Calculated properties

α-Hf, under uniaxial strain of +2% in the [11-20] direction by r2SCAN+SOC => density of states within about 0.2 eV of the Fermi level 0.693 states/eV per atom, mean Fermi velocity 4.448 10⁵ m/s
L10 TiGa (P4/mmm) by optB88-vdW => energy of formation -0.44 eV/atom
As4Se3S3, freestanding sheet by DFT (PBEsol) (remark: doubtful) => electron affinity 3.74 eV
MgZn3O4 (I-42m), +3% biaxial strain in the (001) plane by DFT (PBEsol) => calculated smallest direct gap 1.159 eV; vs measured: Mg0.25Zn0.75O (alloy, wurtzite, P63mc): band gap = 3.8 eV (film, 300 K, optical absorption)
Ag3Cu3Sn2 (Amm2, orthorhombic), -2% biaxial strain parallel to (010) by DFT (PBE) (remark: doubtful) => energy relative to the unstrained cell 3.607 meV/atom
SiSn (P3m1) by r2SCAN meta-GGA => density of states within about 0.4 eV of the Fermi level 0.084 states/eV per atom
MgCdZn2Se4 (Pm, monoclinic) by DFT (PBE) => volume 25.8 Å³/atom
Cd4S2SeTe (P3m1, trigonal) by DFT (PBEsol) => energy of formation -0.51 eV/atom
SiSI2 (C2/m, monoclinic) by r2SCAN meta-GGA => density of states within about 0.2 eV of the Fermi level 0.417 states/eV per atom
GaBP2 (P3m1, trigonal) by DFT (PBEsol) => lattice constant a 3.488 Å, lattice constant c 5.911 Å, density 3.798 g/cm³, mean distance to the nearest neighbour 2.075 Å, shortest distance from P to its first shell of neighbours 1.974 Å, longest distance from P to its first shell of neighbours 2.335 Å
BaFe2Te3 (Cmcm) by PET-OMat-S (machine-learned potential) => bulk modulus 27 GPa
TaNbP2 (Imm2), -3% biaxial strain in the (010) plane by DFT (PBEsol) => energy relative to the unstrained cell 30.18 meV/atom, mean in-plane stress, positive in tension -10.61 GPa
Pb3HfTi2O9 (Cmmm, orthorhombic), at a pressure of 3 GPa by r2SCAN meta-GGA => volume 12.7 Å³/atom
Ca2SbPSe6 (Fm-3m, cubic) by optB86b-vdW => calculated band gap 0.00 eV
bismuthinite (Bi2S3) (Pnma) by SCAN => hole mass (harmonic mean over directions) 1.340 m_e
CsAuBr2Cl (Cm), -1% biaxial strain in the (100) plane by DFT (PBEsol) (remark: doubtful: the gap is so narrow that the bands may be inverted) => hole mass (harmonic mean over directions) 0.088 m_e